Calculated properties

We ran vdW-DF3-opt2 on olivine-type lithium nickel phosphate (remark: in its own antiferromagnetic order) and found that its magnetic moment is 0.00 μB per atom.
Experimentally, Cs3Sb2Br9 (P-3m1) has a = 7.896, c = 9.699 Å (trigonal layered halide perovskite, synchrotron powder XRD). When Cs$_3$Sb$_2$Br$_9$ (cesium antimony bromide) (P$\bar{3}$m1) is calculated with r²SCAN, the lattice constant a is 7.976 Å and the lattice constant c is 9.791 Å.
We ran r²SCAN+D3 on KH3Se2O6 (Pbcn) and found that its lattice constant a is 15.959 Å, its lattice constant b is 6.115 Å and its lattice constant c is 6.271 Å.
Experimentally, In2Zn3S6 (P3m1) has a = 3.87, c = 18.9 Å (diffraction). We ran AM05 on In$_2$Zn$_3$S$_6$ (P3m1) and found that its lattice constant a is 3.859 Å and its lattice constant c is 18.177 Å.
When AgAsSe2 (R-3m) is measured, a = 3.915, c = 20.376 Å (diffraction). We ran r²SCAN on AgAsSe2 (R-3m) and found that its lattice constant a is 3.891 Å and its lattice constant c is 19.621 Å.
When K$_4$GeP$_4$S$_{12}$ (C2/c) is calculated with BEEF-vdW, the formation energy is -0.71 eV per atom.
When LuFe2O4 (R-3m) is calculated with vdW-DF2, the formation energy is -2.33 eV per atom.
When hexagonal EuIn2As2 (P6_3/mmc, #194) is calculated with r²SCANh, the Debye temperature is 248 K.
When PbS (Fm-3m) is measured, the static permittivity is 169 (298 K). We ran r²SCAN+D3 on galena (lead(II) sulfide) and found that its static dielectric constant is 212.0.
When szomolnokite (FeSO$_4$·H$_2$O) is calculated with rev-vdW-DF2, the spin moment of Fe is 3.33 μB.
Experiment gives CuPbAsS3 (Pmn21) a = 7.634 Å (X-ray back-reflection, on the paper's own axes). We ran MS2 on seligmannite (CuPbAsS$_3$) and found that its lattice constant a is 7.615 Å, its lattice constant b is 8.063 Å and its lattice constant c is 8.765 Å.
In experiments on CuBr (F-43m), the refractive index is 2.12 (printed as n_e). When gamma-copper(I) bromide (F$\bar{4}$3m) is calculated with BLYP (remark: of the electrons alone, at long wavelengths), the refractive index is 2.49 and the birefringence is 0.000.
When FeOCl (iron oxychloride) (Pmmn) is calculated with rVV10, the isotropic shear modulus is 25.4 GPa, the isotropic Young's modulus is 63.9 GPa, the isotropic Poisson's ratio is 0.259, the elastic constant C11 is 124 GPa, the elastic constant C12 is 55.6 GPa and the elastic constant C13 is 19.9 GPa.
We ran GGA-PBEsol on Cu3CdTi4O12 (Im-3) (remark: of the electrons alone, at long wavelengths) and found that its refractive index is 3.44 and its birefringence is 0.000.
We ran r²SCAN+D4 on NaLuS$_2$ (sodium lutetium sulfide) (R$\bar{3}$m) and found that its formation energy is -2.12 eV per atom.
We ran optB88-vdW on Ca4GdO(BO3)3 (Cm) and found that its spin moment of Gd is 6.78 μB.
Experimentally, LiF (Fm-3m) has a formation enthalpy of -145.57 kcal/mol (298 K). When LiF (Fm-3m) is calculated with GGA-PBEsol, the formation energy is -2.96 eV per atom.
In the lab, Tl6SI4 (P4/mnc) shows a formation enthalpy of -595.1 kJ/mol (298 K, EMF). We ran OFR2 on Tl6SI4 (P4/mnc) and found that its formation energy is -0.61 eV per atom.
We ran GGA-PBEsol on V$_6$O$_{13}$ (hexavanadium tridecaoxide) (C2/m) and found that its spin moment of V is 0.59 μB and its spin moment of O is 0.09 μB.
Experimentally, AgMg (Pm-3m) has a C44 of 47.55 GPa (beta', single crystal, 300 K). When β′-AgMg is calculated with vdW-DF2, the elastic constant C33 is 68.4 GPa, the elastic constant C44 is 33.2 GPa and the elastic constant C66 is 33.2 GPa.
Experimentally, BaAl4Se7 (Pc) has a volume of 25.32 Å³/atom (93 K, diffraction). When BaAl4Se7 (Pc) is calculated with rVV10, the volume is 27.1 Å³ per atom.
In the lab, P4S3 (Pnma) shows a formation enthalpy of -224.6 kJ/mol (298 K). When α-P4S3 (Pnma) is calculated with PET-MAD (a learned potential that was trained on r²SCAN), at its own relaxed structure and not DFT's, the formation energy is -0.16 eV per atom.
When Zn$_2$Ca (Imma) is calculated with r²SCAN+rVV10, the cohesive energy is 2.17 eV per atom.
In experiments on MgCs2Ge3Se8 (P212121), the volume is 30.95 Å³/atom (293 K, diffraction). We ran vdW-DF-cx on MgCs$_2$Ge$_3$Se$_8$ (P2$_1$2$_1$2$_1$) and found that its volume is 30.4 Å³ per atom.